crystal  space group  theory  isotropic shear modulus [GPa]  isotropic Young's modulus [GPa]  isotropic Poisson's ratio  elastic constant C11 [GPa]  elastic constant C12 [GPa]  elastic constant C13 [GPa]  experiment
cubanite (CuFe2S3)  Pnma, #62  BLYP  24.6  64.4  0.309  98.9  35.3  35.1  -
AgBiCl6Cs2 double perovskite  -  MS2  9.66  25.9  0.342  43.4  19.3  19.3  C11 42.8 GPa (single crystal, 293 K, Brillouin light scattering), C12 21.2 GPa (single crystal, 293 K, Brillouin light scattering)
ilmenite (FeO3Ti)  -  DFT (r2SCAN)  70.9  190  0.342  340  162  140  -
scheelite-type GeHfO4  -  vdW-DF-cx  99.0  260  0.315  429  178  142  -
C15 TaV2  Fd-3m, #227  rVV10  37.2  105  0.412  260  168  168  shear modulus 47.8 GPa (10 K, resonant ultrasound spectroscopy), Poisson's ratio 0.375 (300 K, resonant ultrasound spectroscopy); TaV2 (alloy, Im-3m): Young's modulus 143.8 GPa (295 K, resonant ultrasound spectroscopy)
CuSiO3·H2O  R-3  BEEF-vdW  37.2  97.3  0.308  135  62.9  55.1  -
hcp Re  P63/mmc  DFT-PBEsol  189  489  0.293  657  291  232  shear modulus 180 GPa (polycrystal), Young's modulus 460 GPa (hcp, 293 K), Poisson's ratio 0.26 (hcp), C11 613 GPa (hcp, single crystal), C12 273 GPa (hcp), C13 207.8 GPa (hexagonal, single crystal, 298 K)
chalcopyrite As2CdGe  I-42d, #122  AM05  29.6  75.9  0.281  87.2  44.0  45.3  shear modulus 28 GPa, Young's modulus 76.2 GPa, Poisson's ratio 0.315, C11 94.5 GPa (chalcopyrite, single crystal, 290 K, ultrasonic wave velocity), C12 59.6 GPa (tetragonal, single crystal, 298 K), C13 59.7 GPa (tetragonal, single crystal, 298 K)
FeOCl  Pmmn  rVV10  25.4  63.9  0.259  124  55.6  19.9  -
zinc-blende InP  F-43m, #216  MS2  32.5  84.1  0.293  96.1  53.3  53.3  shear modulus 34 GPa, Young's modulus 93.8 GPa (zincblende, isotropic polycrystal average), Poisson's ratio 0.369 (zincblende, 300 K, stress and strain within {111} plane; derived from measured elastic constants, ultrasonic wave velocity), C11 101.1 GPa, C12 56.1 GPa (298 K)
Ti2AlC MAX phase  P63/mmc  hybrid DFT (HSE06)  130  304  0.167  344  68.5  60.5  shear modulus 118 GPa (polycrystal, ultrasonic speeds of sound), Young's modulus 277 GPa (MAX phase), Poisson's ratio 0.19 (polycrystal, ultrasonic speeds of sound)
rock-salt CaTe  Fm-3m  rev-vdW-DF2  25.8  63.5  0.231  92.5  12.8  12.8  -
AlF6LiSr  P-31c, #163  BLYP  29.2  74.8  0.279  93.0  33.4  40.2  Young's modulus 109 GPa (trigonal, 300 K)
MgO  Fm-3m  DFT-PBE  117  279  0.189  268  90.2  90.2  shear modulus 129.4 GPa (periclase, 298 K, Voigt-Reuss-Hill average), Young's modulus 310 GPa (at room temperature, on a single crystal), Poisson's ratio 0.184 (rock salt, 293 K, Hill average of single-crystal constants, resonance), C11 297.8 GPa (single crystal, 300 K), C12 95.1 GPa (periclase, single crystal, 298 K)
barringerite (Fe2P)  -  AM05  125  320  0.277  391  187  150  -
strontianite (CO3Sr)  -  MS2  32.5  83.3  0.283  74.2  34.2  44.0  shear modulus 32 GPa (strontianite (aragonite type), single crystal, 298 K, aggregate from single-crystal stiffnesses, Brillouin spectroscopy)